Ge2SbScSe5, two-dimensional crystal, biaxially strained in plane by +2% by WC (remark: doubtful) => electron affinity 4.62 eV
InN (P-6m2, #187) by GFN1-xTB (tight binding) => volume 15.2 Å³/atom [experiment: InN (P63mc): volume = 15.39 Å³/atom (diffraction)]
GaInCo2O5 (P63/mmc, #194) by r2SCAN => magnetic moment 0.00 μB/atom
α′-Ga2S3 (Cc, #9) by r²SCAN0 => calculated smallest direct gap 3.675 eV [experiment: band gap = 3.05 eV (monoclinic, single crystal, 300 K, thermoreflectance)]
Ba3Au2O6 (I4/mmm) by MACE-MPA-0 (machine-learned potential) => bulk modulus 80 GPa
PtP2 (Pa-3, #205), with the lattice vectors of PtAs2 by PET-OMAD-S (machine-learned potential) => longitudinal speed of sound in a polycrystal 4.973 km/s, transverse speed of sound in a polycrystal 3.248 km/s, elastic Debye temperature 405.0 K
double perovskite OsCaBa2O6, +0.5% isotropic strain within the (111) plane by PBEsol (remark: not the ground state) => magnetic moment 0.17 μB/atom
ScYN2 (P4/mmm, #123) by rev-vdW-DF2 => volume 13.1 Å³/atom